First-principles data

ScRh4In3 (R-3m), +2.25% shear strain between [1-100] and [0001] by HSEsol (remark: doubtful: the average over energy may be far from the value at the Fermi level itself, and can even change the other way) => density of states within about 0.2 eV of the Fermi energy 0.285 states/eV per atom
TaAlGe (Cmcm, orthorhombic) by PET-OMat-S (machine-learned potential) => bulk modulus B 140 GPa
Be4Mg2SeTe5 (Cm), at 3 GPa by HSE06 => calculated bandgap energy 2.81 eV
NiCu9 (Cm, monoclinic), -1% uniaxial deformation along [001] by MEAM (force field) => strain energy 0.445 meV/atom, tension-positive uniaxial stress -1.210 GPa
CoMn (Pnma) by PBEsol => Debye temperature derived from elastic moduli 666.2 K
ZrTe (P-6m2), +3% uniaxial strain along [1-100] by PET-MAD-S 1.6 (machine-learned potential) => cell volume per atom 24.7 A^3/atom [measured: unstrained ZrTe (P-6m2): volume = 23.68 Å³/atom (diffraction)]
La8AsP3Sb4 (I4/mmm, tetragonal) by HSE06 => cell volume per atom 31.6 A^3/atom
FePt4Zn (P4/mmm, tetragonal), (001) plane strained biaxially by -3% by SCAN+rVV10 => net spin moment 0.61 μ_B/atom
Ca2Pt2Al (Immm, orthorhombic), uniaxial [001] strain of +1.5%, laterally clamped by r²SCAN => density of states within about 0.2 eV of the Fermi energy 0.383 states/eV per atom, strain energy 1.601 meV/atom, tension-positive uniaxial stress 1.608 GPa
Cu4Lu4Se7S (Imm2, orthorhombic) by HSE06 => calculated lowest direct band-gap energy E_dir 2.438 eV
La3In2Ga (P-3m1, trigonal), (11-20) plane strained biaxially by -0.8% by HISS+SOC => density of states within about 0.2 eV of the Fermi energy 0.323 states/eV per atom
Pb4H8N2S2 (C2/c, monoclinic) by rVV10 => m_e* 0.64 m₀
YScIn2N4 (R3m) by r²SCAN => m_e* 0.42 m₀
beta-V2O5, +1% uniaxial deformation along [010] by r²SCAN+D3(BJ) => a-axis lattice constant 6.241 Å, b lattice parameter 3.584 Å, unit cell dimension c 6.992 Å, ρ 3.863 g/cm³, nearest-neighbor distance averaged over all atoms 1.702 Å, smallest first-neighbour distance of oxygen 1.575 Å [measured: V2O5 (beta, monoclinic high-pressure polymorph, P21/m): a = 7.114 Å (powder, crystal structure data from earlier work, on the paper's own axes); unstrained V2O5 (Pmmn): density = 3.32 g/cm³ (293 K)]
Co2Pd2Cu (I4mm) by r²SCAN => density of states within about 0.2 eV of the Fermi energy 0.686 states/eV per atom, near-E_F spin polarization -54.30 %, maximum atom-resolved spin moment 2.042 μ_B
La3Pb4 (Immm, orthorhombic) by MACE-MPA-0 (machine-learned potential) => cell volume per atom 34.3 A^3/atom
PbZn2O3 (Immm, orthorhombic) by PBEsol (remark: doubtful) => hole eff. mass (directional harmonic avg.) 0.897 m₀
C8H7BrO2 (P-1, triclinic) by TPSSh => calculated lowest direct band-gap energy E_dir 3.189 eV
PtAl4Si (P4/mmm, tetragonal) by PET-OMat-S (machine-learned potential) => cell volume per atom 17.7 A^3/atom
rhombohedral Ba2BiTaO6 by r²SCAN => calculated bandgap energy 2.90 eV [measured: Ba2BiTaO6 (R-3): band gap = 3.2 eV (film, 40 nm, optical absorption)]
cubic La2O3 by r²SCAN => a-axis lattice constant 11.37 Å, ρ 5.896 g/cm³, nearest-neighbor distance averaged over all atoms 2.418 Å [measured: a = 11.414 Å (cubic, X-ray powder diffraction), density = 5.898 g/cm³ (cubic)]
BaAg2SiO3Se (Cmm2), +1% biaxial strain in the (100) plane by GLLB-SC => calculated bandgap energy 0.83 eV
LaNi2Ge (Cmcm, orthorhombic) by PBEsol => density of states within about 0.2 eV of the Fermi energy 0.760 states/eV per atom
SrCuSb (P63/mmc, hexagonal) by LDA (remark: doubtful: it includes the strain energy of another functional's geometry) => E_form -0.71 eV/atom